Calculated properties

| formula | space group | case | experiment | theory | volume per atom [A^3/atom] |
|---|---|---|---|---|---|
| columbite-type nickel(II) metavanadate | Pbcn, orthorhombic | - | NiV2O6 (P-1): volume 10.88 Å³/atom (diffraction) | r2SCAN+U | 9.8 |
| TiV$_{2}$O$_{7}$ | Pa-3, cubic | - | - | r2SCAN | 15.7 |
| Ge3Ru2O10 | Cmmm | - | - | r2SCAN | 9.9 |
| Ra$_{2}$CdO$_{3}$ | Imm2, orthorhombic | - | - | r2SCAN+rVV10 | 20.1 |
| Fe$_{14}$Sn$_{9}$Sb | Amm2, orthorhombic | - | - | r2SCAN | 18.0 |
| AgGaAl$_{2}$S$_{5}$ | P2$_{1}$, monoclinic | - | - | HSE06 | 21.8 |
| CoScS | F-43m, cubic | - | - | r2SCAN | 14.3 |
| PbZn(BO3)2 | P2/c | - | - | r2SCAN+rVV10 | 10.6 |
| TaMoC | P4/nmm | - | - | r2SCAN | 12.8 |
| hafnium titanate (HfTiO$_{4}$) | I4$_{1}$md, tetragonal | - | - | r2SCAN | 11.5 |
| LuScN$_{2}$ | R-3m, rhombohedral | - | - | r2SCAN | 12.4 |
| LiPd$_{3}$O$_{4}$ | Pmmm, orthorhombic | - | - | r2SCAN | 11.7 |
| CaHg$_{2}$O$_{2}$ | P6$_{3}$/mmc, hexagonal | - | - | r2SCAN | 19.6 |
| Ni$_{31}$GeO$_{32}$ | Pm-3m, cubic | - | - | r2SCAN+U | 9.3 |
| Ba$_{12}$Mn$_{23}$BeP$_{24}$ | I222, orthorhombic | - | - | r2SCANh | 21.8 |
| disodium disilicate (Na$_{2}$Si$_{2}$O$_{5}$) | I-4c2, tetragonal | - | Na2Si2O5 (P21/c): volume 13.09 Å³/atom (diffraction) | r2SCAN | 15.8 |
| Mg23Sb2Se15S8 | P1 | - | - | HSEsol | 25.2 |
| K$_{3}$NaZn$_{12}$O$_{14}$ | Pm, monoclinic | - | - | r2SCAN+rVV10 | 12.7 |
| AcSnGe | Imma, orthorhombic | - | - | r2SCAN | 29.7 |
| Hf2Sn2C | P63/mmc | - | - | r2SCAN | 19.2 |
| AgPb$_{3}$F$_{8}$ | P4/mbm, tetragonal | - | - | HSE06+D3 | 16.5 |
| Nb$_{3}$SbTe$_{3}$Se$_{2}$ | Cm, monoclinic | - | - | rev-vdW-DF2 | 24.4 |
| Hf$_{12}$TlPbGe$_{4}$C$_{6}$ | Amm2, orthorhombic | no spin | - | r2SCAN | 16.5 |
| Ni2RuSi6 | P-3m1 | - | - | r2SCAN | 13.6 |
| K$_{7}$BiTe$_{2}$ | Immm, orthorhombic | - | - | r2SCAN+rVV10 | 42.3 |
| Zr$_{7}$VNi$_{8}$As$_{8}$ | Pm, monoclinic | - | - | r2SCAN | 15.1 |
| BaBiO3 | P-1 | - | BaBiO3 (C2/m): volume 16.35 Å³/atom (diffraction) | r2SCAN | 17.0 |
| Sr$_{4}$HfTi$_{2}$O$_{10}$ | Cmce, orthorhombic | - | - | HSE06 | 13.1 |
| ReHg7P16 | Amm2 | - | - | r2SCAN+rVV10 | 20.9 |
| Ta$_{3}$Sn$_{2}$C$_{2}$ | R-3m, rhombohedral | - | - | r2SCAN | 15.4 |
| CsLi$_{2}$Ti$_{30}$Mo$_{6}$N$_{39}$ | P-3, trigonal | - | - | r2SCAN | 10.2 |
| PbBiO$_{2}$(IO$_{3}$) | Aem2, orthorhombic | - | - | r2SCAN+rVV10 | 18.2 |